Calculated properties

compound	symmetry	system	method	remark	computed E_g (direct) [eV]	observed
RbAuI3	C2/m, No. 12	on the r2SCAN+rVV10 structure	HISS	-	1.09	-
iridium disulfide (IrS2)	Pnma, No. 62	-	rVV10	-	0.52	optical gap 0.9 eV (300 K, direct)
rhombohedral B4C	R-3m	on the r2SCAN structure	HSE06 with spin-orbit coupling	-	2.55	band gap 2.0 eV (icosahedral)
potassium triborate (KB3O5)	P21/c, No. 14	-	vdW-DF3-opt2	-	5.11	-
Ba2GaSe4	P21/c	-	DFT (PBEsol)	-	0.98	band gap 1.63 eV (UV/vis/NIR diffuse reflectance)
bismuth copper oxyselenide (BiCuOSe)	P4/nmm, No. 129	on the r2SCAN structure	r²SCANh	-	1.21	-
delta-Er2S3	P21/m	on the r2SCAN structure	HISS	4f levels left out	2.72	band gap 2.58 eV (monoclinic, single crystal)
CsAg5Te3	P42/mnm, No. 136	on the r2SCAN+rVV10 structure	G0W0 from HSE06	-	0.72	-
vanadium(III) oxychloride (VOCl)	Pmmn, No. 59	-	hybrid DFT (HSE06)	-	3.12	band gap 2.0 eV (bulk)
Cs3Cu2I5	Pnma, No. 62	on the r2SCAN+rVV10 structure	mTASK	-	4.23	optical gap 4.1 eV (300 K, lowest peak of the photoluminescence excitation spectrum)
NaBH4	P42/nmc	-	vdW-DF3-opt2	-	6.26	-
SnP2S6	R3, No. 146	on the r2SCAN+rVV10 structure	CAM-B3LYP	-	5.08	-